Calculated properties

Zn2SnSiO6 in R3 / vdW-DF / calculated smallest direct gap 2.157 eV
In₂GaSb₂As in Imm2, #44 / PBE+D3(BJ) / bulk modulus 47 GPa
ordered In₀.₈Ga₀.₂P₀.₆Sb₀.₄ in R3m, #160, (11-20) plane strained biaxially by -3% / LAK / volume 28.5 Å³ per atom
RbLuSe₂ in R-3m, #166, +3% [0001] uniaxial strain / PBE / volume 30.5 Å³ per atom [lab value: unstrained RbLuSe2 (R-3m): volume 29.06 Å³/atom (153 K, diffraction)]
Ga₂NP in P3m1, #156, under uniaxial strain of +2.4% in the [0001] direction, other dimensions fixed / r2SCAN (remark: without LO-TO splitting) / top optical phonon 548 cm⁻¹
ZnSnPAs in Pmm2, #25, +1% [010] uniaxial strain / r2SCAN / lowest optical phonon at the zone centre (negative if imaginary) 72.29 cm⁻¹
B4N3P in Cm, -1.5% biaxial strain in the (001) plane / r2SCAN / volume 7.2 Å³ per atom
NaSbO₃ in P4/mbm, #127 / PBEsol / density 5.476 g/cm³ / mean distance to the nearest neighbour 2.075 Å / lattice constant a 5.427 Å / lattice constant c 3.969 Å / mean distance from the Sb site to its 6 nearest neighbours 1.984 Å [lab value: NaSbO3 (brizziite, R-3): density 4.95 g/cm³ (calculated from X-ray cell)]
In3Ga3Al2As8 in P3m1, +2.4% biaxial strain in the (0001) plane / PBE / energy relative to the unstrained cell 11.35 meV/atom / mean in-plane stress, positive in tension 2.845 GPa
CuCrO₂ in C2/m, #12, +0.8% [001] uniaxial strain / PBEsol (remark: doubtful) / hole mass (harmonic mean over directions) 2.603 m_e
Na₃Sb in Pmm2, #25, at p = 4 GPa / WC (remark: doubtful) / density of states within about 0.2 eV of the Fermi level 0.197 states/eV per atom / mean Fermi velocity 7.428 10⁵ m/s
ordered CuCd₀.₅Zn₀.₅O₂ in P4/mmm, #123 / PBEsol / density 7.332 g/cm³ / mean distance to the nearest neighbour 2.183 Å / lattice constant a 4.374 Å / lattice constant c 4.366 Å / mean distance from the Cu site to its 6 nearest neighbours 2.186 Å
YTaO4 in Cmmm, on the lattice of ScTaO4 / PBE / calculated smallest direct gap 2.921 eV [lab value: unstrained YTaO4 (C2/c): optical gap 5.0 eV (single crystal, absorption edge from Tauc plots of polarized transmittance)]
Li₃AsO₄ in Pmn2₁, #31, (001) plane strained biaxially by +0.5% / PET-OMAD-S (machine-learned potential) / energy relative to the unstrained cell 0.228 meV/atom / mean in-plane stress, positive in tension 0.699 GPa
Mo3NbC3Si in Immm / PET-OMAD-S (machine-learned potential) / energy of formation 0.23 eV per atom
InSbSe₂Te in R3m, #160 / PBE+D3(BJ) / lowest optical phonon at the zone centre (negative if imaginary) 44.53 cm⁻¹
ordered Hf₀.₅Ti₀.₅Si in Pmc2₁, #26, (001) plane strained biaxially by -1% / PET-OMAD-S (machine-learned potential) / volume 15.5 Å³ per atom
MgZn in Pmma / PBE / lattice constant a 4.669 Å / lattice constant b 3.133 Å / lattice constant c 4.919 Å / density 4.140 g/cm³ / mean distance to the nearest neighbour 2.848 Å
Ta₂W₃CN₄ in Amm2, #38 / PBEsol / longest distance from C to its first shell of neighbours 2.224 Å
MgCdZn2Se4 in Cm / SevenNet-0 (machine-learned potential) (remark: without LO-TO splitting) / top optical phonon 269 cm⁻¹
BiSbSeTe₂ in R3m, #160 / PET-MAD-S 1.6+D3(BJ) (machine-learned potential) / energy of formation -0.29 eV per atom
La2ScNbO7 in Ama2 / MACE-MPA-0 (machine-learned potential) / volume 14.2 Å³ per atom
InBTeF4 in F-43m / PBEsol (remark: doubtful; without LO-TO splitting) / top optical phonon 1020 cm⁻¹
ErSi₂ in P6/mmm, #191 / PBEsol / largest spin moment on one atom 2.369 μB